DFT results

As<sub>2</sub>Se<sub>3</sub> in C2/m; PET-OMAD-S+D3(BJ) (machine-learned potential); cell volume per atom: 21 Å³ per atom; vs experiment: volume 23.13 Å³/atom (diffraction)
InAs in Pa-3; DFT (PBEsol); cell volume per atom: 26 Å³ per atom; vs experiment: InAs (F-43m): volume 27.79 Å³/atom (diffraction)
α-Ge; GFN1-xTB (tight binding); cell volume per atom: 24 Å³ per atom; vs experiment: volume 22.63 Å³/atom (298 K, diffraction)
SiC3 in Imm2; GFN1-xTB (tight binding); cell volume per atom: 8 Å³ per atom
CoIr<sub>3</sub>Ga<sub>12</sub> in Amm2; revPBE; cell volume per atom: 18 Å³ per atom
MnS<sub>2</sub> in Pa-3; PET-OMat-S (machine-learned potential); cell volume per atom: 14 Å³ per atom
Si<sub>7</sub>C in P-43m; DFT (r2SCAN); cell volume per atom: 17 Å³ per atom
t-ZrO<sub>2</sub>; vdW-DF; cell volume per atom: 12 Å³ per atom; vs experiment: volume 11.13 Å³/atom (diffraction)
B20 CoSi in P213; DFT (PBEsol); cell volume per atom: 11 Å³ per atom
AlB<sub>2</sub>N<sub>2</sub>P in Imm2; MACE-MPA-0 (machine-learned potential); cell volume per atom: 9 Å³ per atom
La<sub>3</sub>ThZn<sub>2</sub> in Fmm2; DFT (r2SCAN); cell volume per atom: 28 Å³ per atom
Al2Ti in Fm-3m; DFT (PBE); cell volume per atom: 20 Å³ per atom; vs experiment: Al2Ti (Cmmm): volume 16.09 Å³/atom (diffraction)
NbSnS<sub>4</sub> in P2/m; PBE+D3(BJ); cell volume per atom: 21 Å³ per atom
Hf<sub>3</sub>ZrAu<sub>6</sub>In<sub>6</sub> in I-42m; DFT (r2SCAN); cell volume per atom: 20 Å³ per atom
HfTi3N2 in Amm2; PET-MAD-S 1.6 (machine-learned potential); cell volume per atom: 13 Å³ per atom
Hg2MgZn3Se6 in P1; RPBE; cell volume per atom: 28 Å³ per atom